| Compound | Symmetry | Case | Functional | Mean atomic volume [Å³/atom] | experimental value |
|---|---|---|---|---|---|
| A-type yttrium oxide | - | ε_biax = +1.6% in the (0001) plane | DFT-PBEsol | 13.4 | unstrained Y2O3 (Ia-3): volume 14.89 Å³/atom (diffraction) |
| TiNb2Pt | Ama2 | - | PET-OMAD-S (machine-learned potential) | 16.4 | - |
| Mo3WO12 | Cm | - | r2SCAN+SOC | 14.1 | - |
| HfZr3N (hafnium zirconium nitride) | No. 221 | - | rSCAN | 18.8 | - |
| AlFHgS | No. 156 | - | r2SCAN+D3(BJ) | 23.2 | - |
| δ-tungsten mononitride | No. 187 | ε_biax = -1% in the (10-10) plane | SevenNet-0 (machine-learned potential) | 10.3 | unstrained WN (P-6m2): volume 10.23 Å³/atom (diffraction) |
| CsBiN | C2/m | - | DFT-PBEsol | 36.3 | - |
| HfTeSe | C2/m | at 6 GPa | HSE06+D3(BJ) | 23.3 | - |
| InGaAlSb3 | Pmm2 | - | DFT-PBEsol | 30.6 | - |
| Ta2W3 intermetallic | No. 166 | - | PET-OMAD-S (machine-learned potential) | 16.4 | - |
| ordered LiIn0.5Ga0.5Se2 | No. 82 | at 4.5 gigapascals | DFT-PBEsol | 22.1 | - |
| brookite titanium dioxide | No. 61 | +0.8% [001] uniaxial strain | r2SCAN+D3(BJ)-ATM | 10.7 | unstrained TiO2 (Pbca): volume 10.72 Å³/atom (diffraction) |